Compound & Space group & Case & Functional & Remark & Result & observed \\
\hline
Ti3Ru4Ir2Al3 & P-3m1 & on the lattice of Ti3Ru4Ni2Al3 & GGA-PBEsol & doubtful: the average over energy may be far from the value at the Fermi level itself, and can even change the other way & density of states within about 0.4 eV of the Fermi level 0.481 states/eV per atom & - \\
C$_4$H$_4$O$_2$ & P-1 & at p = 4 GPa & optB88-vdW & - & electron effective mass 2.60 m_e & - \\
Mo$_2$W$_2$S$_5$Te$_3$ & P3m1 & - & HISS & - & computed band gap 0.3 eV & - \\
zircon-type scandium vanadate & - & - & MACE-MPA-0 (machine-learned potential) & - & volume 12 Å³/atom & volume 11.79 Å³/atom (296 K, diffraction) \\
KCdBiBr6 & P312 & - & TM & - & formation energy -1.2 eV/atom & - \\
lithium nitrate & R-3c & +1% uniaxial strain along [1-100] & GGA-PBEsol & - & mean transverse strain -0.217 % & - \\
CoNi4Ru2Si4 & P3m1 & on the lattice of CoNi4Ru2Ge4 & AM05 & - & computed band gap 0.0 eV & - \\
V$_2$CoNi$_3$ & P4/mmm & - & r²SCAN & - & transverse speed of sound in a polycrystal 3.047 km/s; elastic Debye temperature 453.9 K & - \\